DFT results

1. Sr2UCu2S5 in C2/m, +2% uniaxial strain along [001]: HISS calculated band gap Eg 1.7 eV
2. cubic BaNbO3, at 3 GPa: vdW-DF-cx calculated band gap Eg 0.0 eV
3. C6H16I2N2Pd in C2/c: r2SCAN meta-GGA calculated band gap Eg 1.9 eV
4. Sr2BiSbO2Te3 in Cm: HSE06 hybrid DFT calculated band gap Eg 1.0 eV
5. Sn2CdO2I2 in C2/m: DSH calculated band gap Eg 2.7 eV
6. ordered Y2Ga0.5In0.5N3 in C2/m: GW (G₀W₀@r2SCAN) calculated band gap Eg 1.9 eV
7. PdCoNiAuIn6 in Pm, +3% biaxial strain in the (001) plane: r2SCAN meta-GGA calculated band gap Eg 0.0 eV
8. Ru2NiAl3 in P4/mmm, +1.6% uniaxial strain along [001]: HSE06 hybrid DFT calculated band gap Eg 0.0 eV
9. C11H20N2O3 in P1, at 2 GPa: rVV10 (remark: doubtful: the cell isn't fully relaxed) calculated band gap Eg 4.6 eV
10. YZnAsO in P4/nmm: DSH calculated band gap Eg 1.9 eV; vs lab value: band gap 1.9 eV (optical)
11. Ge3Cl8 in F-43c, at 2 GPa: rVV10 calculated band gap Eg 2.9 eV
12. BN in P42/mnm: r2SCAN meta-GGA calculated band gap Eg 5.3 eV; vs lab value: BN (phase not stated): band gap 6.4 eV (300 K, indirect)
13. Mn2IrO4 in P2/m: HSE06 hybrid DFT calculated band gap Eg 1.9 eV
14. Ca2MgRhO6 in R-3: HSE06 hybrid DFT (remark: not the ground state) calculated band gap Eg 0.6 eV
15. Cr3Ge in Fm-3m: vdW-DF-cx calculated band gap Eg 0.0 eV; vs lab value: Cr3Ge (A15, Pm-3n): band gap 0 eV (a metal, no gap)
16. ordered Ga0.4Al0.6N in C2/m: r2SCAN meta-GGA calculated band gap Eg 3.1 eV; vs lab value: Ga0.4Al0.6N (alloy, wurtzite, P63mc): band gap 4.72 eV (film, 295 K, optical transmission)
17. ordered InAs0.25Sb0.75 in Amm2: optPBE-vdW calculated band gap Eg 0.0 eV
18. Sb2In2Se3Te3 in R3m, on the lattice of Sb2As2Se3Te3: r2SCAN+D3(BJ) calculated band gap Eg 0.2 eV
19. SnMo2Se4Te2 in P3m1: rev-vdW-DF2 calculated band gap Eg 0.0 eV
20. C8H8BrNSe2 in P2_1, at 2 GPa: HSE06+D3(BJ) calculated band gap Eg 1.8 eV
21. Ni2Ge in P-62m: HSE06 hybrid DFT (remark: doubtful: it relaxed to a cell whose proportions differ from the given one's by over 8%) calculated band gap Eg 0.0 eV
22. Sc2PbZrO6 in R3: DFT (PBEsol) calculated band gap Eg 3.2 eV
23. CaRuFeP2 in I-4m2, on the lattice of SrRuFeP2: HSE06 hybrid DFT calculated band gap Eg 0.0 eV
24. PtNb2Se6 in C2/m, -0.8% biaxial strain in the (010) plane: r2SCAN+D3(BJ) calculated band gap Eg 0.0 eV
25. Hf3IrHg2Al3 in P-62m, at 12 GPa: r2SCAN meta-GGA calculated band gap Eg 0.0 eV
26. Ti3CoS6 in R3, R3 order with 50% unlike pairs: HSE06 hybrid DFT calculated band gap Eg 0.0 eV; vs lab value: Co0.3333TiS2 (alloy): band gap 0 eV (a metal, no gap)
27. YLuAl2O6 in P4/mmm: DFT (PBEsol) calculated band gap Eg 2.9 eV
28. SrNb2O6 in P-31m, at 7.5 GPa: GLLB-SC calculated band gap Eg 6.2 eV; vs lab value: SrNb2O6 (P21/c) at ambient pressure: band gap 4.18 eV (powder, UV-vis diffuse reflectance absorption edge)
29. HfPdBi in P-62m: HSE06 hybrid DFT calculated band gap Eg 0.0 eV
30. CoCuP in F-43m, on the lattice of CoCuAs: HSE06 hybrid DFT calculated band gap Eg 0.0 eV
31. Nb10Si7 in P-31m: HSE06 hybrid DFT calculated band gap Eg 0.0 eV
32. Pb4SrTe5 in R-3m, +0.8% biaxial strain in the (0001) plane: SCAN calculated band gap Eg 1.2 eV